Q: What does r2SCAN meta-GGA give for CaLaSiI3 in P3m1, no. 156?
A: The shear modulus is 7 GPa and the E-modulus is 17 GPa.

Task: estimate the r2SCAN meta-GGA result for the titanium tin oxide TiSn2O4 in P4_2/mbc, no. 135.
Answer: theoretical bandgap 1.25 eV
In experiments on it, the optical gap is 1.5 eV (roughly, the onset of the photovoltage, at an unstated temperature, by surface photovoltage spectroscopy, on a powder).

Q: What does r2SCAN meta-GGA give for Be2TeSe in I-42d, no. 122?
A: The compression modulus is 68 GPa.

Task: estimate the r2SCAN meta-GGA result for the calcium iridium oxide Ca5Ir3O12 in P-62m, no. 189 (remark: the magnetic order is undecided).
Answer: net magnetic moment μ 0.08 μB per atom

Task: estimate the GGA-PBEsol result for HfP in P-6m2.
Answer: mass density 9.75 g/cc, energy relative to competing phases 212 meV atom⁻¹ and DOS(EF) 1.02 per eV per atom
In the lab, HfP (P63/mmc) shows a density of 9.78 g/cm³ (X-ray).

Task: estimate the r2SCAN meta-GGA result for Mg4B6O13 in I-43m, no. 217.
Answer: mass density 2.94 g/cc, energy relative to competing phases 19 meV atom⁻¹ and energy of cohesion 6.29 eV per atom

Task: estimate the r²SCAN+rVV10 result for the (20-1) surface plane of GeSiB5 in C2, no. 5.
Answer: VBM depth below vacuum 4.80 eV

Task: estimate the PET-OMAD, anharmonic (SCPH), on a structure that the potential relaxed and DFT didn't result for Hf3NiO in Cmcm (temperature: 300).
Answer: static frequency of the softest supercell mode at 300 K from SCPH with an MLIP 39 cm-1, SCPH static frequency of the lowest cell-doubling phonon at 300 K with an MLIP 39 cm-1, anharmonicity score σ^A with quantum zero-point fluctuations at 300 K from SCPH using an MLIP 0.25, vibrational free energy at 300 K from SCPH with a machine-learned potential -18.9 meV atom⁻¹, dynamical stabilization temperature (SCPH, machine-learned potential) 0.0 K and anharmonicity measure σ^A at 300 K without zero-point motion (SCPH, machine-learned potential) 0.24

Task: estimate the r²SCAN+U result for Na3CaFe2(PO4)3 in C2/c, no. 15.
Answer: shear modulus 36 GPa and E-modulus 94 GPa

Q: What does r2SCAN meta-GGA give for the niobium cobalt boride Nb2CoB2 in P4/mbm, no. 127?
A: The shear modulus is 173 GPa and the E-modulus is 424 GPa.

Task: estimate the Meep, on r²SCAN with the gap of HSE06 result for the cesium magnesium zinc telluride Cs8Mg3Zn9Te16 in P2, no. 3 (gap: HSE06, wavelength: 248, period: 100, width: 30, height: 150).
Answer: ER of the wire-grid polarizer (WGP) at 248 nm 57.1 dB and wire-grid polarizer transmittance at 248 nm 40 %

Q: What does the study of doping limits (r²SCAN, against HSE06's band edges) give for the lead scandium selenide PbSc2Se4 in P2/m, no. 10?
A: The p-type pinning energy relative to the VBM is 0.18 eV and the n-type dopability limit below the conduction-band minimum (CBM) is 0.72 eV.

Task: estimate the r2SCAN meta-GGA result for intermetallic Ag3Hg2In in P2/c, no. 13.
Answer: square root of the Fermi-surface average of v_F² 12.17 10⁵ m/s, ħω_p,a 7.26 eV, ωp,b 6.84 eV and plasma frequency ωp along c 7.74 eV

Task: estimate the vdW-DF-cx result for TaPo2Te3 in Cmcm, no. 63.
Answer: mass density 8.84 g/cc and DOS(EF) 0.54 per eV per atom

Q: What does r2SCAN meta-GGA give for the (110) surface plane of intermetallic LaMg7Al5 in Imm2, no. 44?
A: The E_surf is 0.85 J/m2.

Q: What does HSE06+D3 give for Cu6Ge2HI7 in P3m1, no. 156?
A: The E_form is -0.20 eV per atom.

Task: estimate the r²SCAN+U result for the copper titanium oxide CuTiO3 in Cc, no. 9.
Answer: shear modulus 62 GPa and E-modulus 164 GPa

Task: estimate the HSE06, on the structure from r²SCAN, of the electrons alone, at long wavelengths result for K6Ta3Nb3O12(BO3)4 in P-62m, no. 189.
Answer: HSE06 refractive index 1.947 and birefringence at the HSE06 level 0.059

Task: estimate the r2SCAN meta-GGA result for the (10-11) surface plane of Cu20Ge3Si3 in R3m, no. 160.
Answer: E_surf 1.35 J/m2

Task: estimate the r2SCAN meta-GGA result for the magnesium titanium aluminum boride Mg3Ti2AlB12 in P6mm, no. 183.
Answer: compression modulus 189 GPa

Q: What does HSE06 with spin-orbit coupling where it matters, at 300 K give for K7Mg6CdH8F13 in P-4m2, no. 115 (carriers: holes)?
A: The hole density-of-states effective mass (HSE06) is 0.49 m0.

Task: estimate the r²SCAN+rVV10 result for B3ON2F in P2_1, no. 4.
Answer: average volume per atom 10.2 Å³/atom

Q: What does r²SCAN+U give for Bi4Ti3O12 in Pc?
A: The frequency of the highest optical mode at q = 0 neglecting LO–TO splitting is 848 cm-1, the strength of the most intense infrared absorption line normalised to the summed strength of all lines is 15 %, the band strength A of the most intense infrared absorption is 4570 km/mol per formula unit, the volume-normalised total infrared band strength is 123.09 km/mol per Å³ and the frequency ω of the phonon with the highest infrared intensity is 245 cm-1.

Q: What does AMSET without the carriers' screening of phonons (r²SCAN's bands fitted to HSE06's, with spin-orbit coupling) give for Sc2Au3Sb3 in Imm2 (temperature: 300, bands: hse06, carriers: holes, doping: 19)?
A: The Fröhlich scattering fraction for holes in the impurity-free crystal at 300 K is 76 %, the intrinsic hole–polar-phonon scattering rate at 300 K is 1.4 per ps, the p-type conductivity at p = 10¹⁹ cm⁻³ and 300 K (AMSET) is 1202 S/cm and the S (AMSET, p = 10¹⁹ cm⁻³, T = 300 K) is 160 uV/K.